HSE06 hybrid DFT run on tetragonal RbK2WS4 (I-42m, #121) finished: electronic density of states near the Fermi level (within about 0.4 eV) = 0.511 states/eV per atom, Γ-point frequency of the computational cell's topmost phonon branch = 439.2 1/cm
DFT (PBEsol) run on hexagonal RbBrF2 (P63/mmc, #194) finished: volume per atom = 27 Å3/atom
rVV10 run on orthorhombic SnTe (Pnma, #62), at 3 GPa finished: volume per atom = 31 Å3/atom; vs observed: SnTe (Fm-3m) at ambient pressure: volume = 31.11 Å³/atom (diffraction)
WC run on Sc4HfCd (P4/mmm) finished: E_f = -0.1 eV atom⁻¹
DFT (PBEsol) run on rhombohedral BaPd4O8 (R-3m, #166) (remark: without LO-TO splitting) finished: ω_max(Γ) = 525 1/cm
r2SCAN meta-GGA run on orthorhombic Sc2GaAl (Pmma, #51) finished: E_f = -0.6 eV atom⁻¹
LAK run on tetragonal TiZn2Sn (P4/mmm, #123) finished: electronic density of states near the Fermi level (within about 0.2 eV) = 0.308 states/eV per atom, average electron speed at the Fermi level = 6.286 10⁵ m/s
r2SCAN meta-GGA run on K2S2O5 (P21/m), -2.25% biaxial strain in the (001) plane (remark: without LO-TO splitting) finished: ω_max(Γ) = 1188 1/cm
DFT (PBEsol) run on tetragonal Sr2AlNbO6 (I4/m, #87) finished: single-crystal elastic constant C33 = 309.9 GPa, single-crystal elastic constant C44 = 75.84 GPa, ν_VRH = 0.281, v_L (polycrystal) = 7.351 km/s, v_t (polycrystal) = 4.053 km/s, Debye temperature Θ_D from the average sound velocity = 592.4 K
DFT (PBEsol) run on tetragonal PdNi3Ge2 (P4mm, #99) finished: E_f = -0.4 eV atom⁻¹
PBEsol+D3 run on Mg3BeSeTe3 (Pmm2) (remark: doubtful) finished: harmonic mean of the directional hole effective masses = 0.509 m_0
vdW-DF2 run on AcSBr (P4/nmm) finished: electron effective mass m* = 0.66 m_0